DFT results

When cubic Ag₂O (+0.8% isotropic strain within the (001) plane) is calculated with DFT-PBEsol (remark: without LO-TO splitting), the highest zone-center phonon is 569 cm⁻¹. In experiments on unstrained Ag2O (Pn-3m), the highest zone-centre phonon is 540 cm⁻¹ (powder, 300 K, far-infrared absorption).
We ran DFT-r2SCAN on hexagonal delafossite CuO₂Sc (+1.2% isotropic strain within the (10-10) plane) and found that its energy relative to the unstrained cell is 3.838 meV/atom and its mean in-plane stress, positive in tension is 3.964 GPa.